phosphorus pentaselenide (P2Se5) (Fdd2)
functional: DFT (PBEsol)
mass density: 3.203 g/cm³
mean nearest-neighbour (NN) spacing: 2.293 Å
cell length a: 11.09 Å
b lattice parameter: 28.60 Å
c-axis lattice parameter: 5.973 Å
average distance from the P site to its 3 nearest neighbors: 2.288 Å

C2 Cs1 O2 (C2/m), uniaxially strained by +2.4% along [010], zero transverse strain
functional: N12-SX
calculated E_gap: 4.3 eV

In3P2Sb (I-4m2)
functional: PBE0
calculated E_gap: 1.2 eV

Ba1 Pd2 Sr1 Zn2 (P-3m1)
functional: HSE06 hybrid DFT
V/N: 26 Å^3/atom

Ag1 Pt1 Ti1 (I4mm), with the lattice vectors of TiNiAg
functional: LAK
N(E) within ~0.2 eV of E_F: 0.410 states/eV per atom
avg. Fermi velocity v_F: 4.262 10⁵ m/s

Li3 Na1 O4 Sr2 (Cm)
functional: mTASK
electron effective mass: 0.84 mₑ

Co1 Li2 S4 Sn1 (I-42m)
functional: HSE06 hybrid DFT
V/N: 21 Å^3/atom
measured: Co1 Li2 S4 Sn1 (Pc): volume 21.15 Å³/atom (296 K, diffraction)

Mg6Se5S (P-62m)
functional: DFT (PBEsol)
bulk elastic modulus: 66 GPa

Ag1 I5 Li4 (R3m)
functional: PBE0-1/3
calculated E_gap: 5.0 eV

MgOBr (C2/m)
functional: DFT-LDA
V/N: 17 Å^3/atom

O7 Sb2 Te2 (C2/m)
functional: DFT-LDA
enthalpy of formation: -1.4 eV/atom

Al1 As1 Ga1 Sb1 (R3m)
functional: DFT (PBEsol)
bulk elastic modulus: 60 GPa